First-principles data

When Na2AgTlBr5Cl in P1 is calculated with PET-OMat-S (machine-learned potential), the shear sound speed (polycrystalline) is 0.997 km/s and the Debye temperature from elastic wave velocities is 107.9 K.
When tetragonal ZrSnO₄ in I4₁/amd, #141 is calculated with LDA, the volume is 12.6 Å3/atom.
When rhombohedral CuPd₃Ni₄ in R3̄m, #166 is calculated with MACE-MPA-0 (machine-learned potential), the volume is 12.9 Å3/atom.
When A15 V₃Ge in Pm3̄n, #223 (uniaxial strain ε = -0.5% along [001]) is calculated with HSE06, the volume is 13.1 Å3/atom. As measured, unstrained V3Ge (Pm-3n) has a volume of 13.55 Å³/atom (diffraction).
We ran MS-B86bl on monoclinic SrCa₂Cd₃Se₆ in C2, #5 and found that its electron effective mass m* is 0.17 mₑ.
When monoclinic Te₅Se₃O₁₆ in Pm, #6 is calculated with rVV10, the calculated electronic band gap is 3.00 eV.
We ran HISS on rhombohedral KSmSe₂ in R3̄m, #166 and found that its DOS within ~0.2 eV of E_F is 0.607 states/eV per atom, its spin polarization around the Fermi energy is 99.87 % and its maximum site-projected spin moment is 5.428 μ_B.
We ran LDA on rhombohedral BAlN₂ in R3m, #160 and found that its electron effective mass m* is 0.40 mₑ.